Computed values

Task: estimate the optB86b-vdW result for α-germanium(II) selenide (space group Pnma).
Answer: calculated band gap 0.00 eV
In experiments on it, the band gap is 1.13 eV (single crystal, room-temperature absorption).